the Ni-Au-In compound Ni5AuIn2 (I4/mmm) was studied in DFT (PBEsol), where its average volume per atom equals 13.4 Å³ per atom.
Within vdW-DF3-opt2, L10 IrNb is found to have an average volume per atom of 15.8 Å³ per atom. In the lab, IrNb (P4/mmm) shows a volume of 15.66 Å³/atom (diffraction).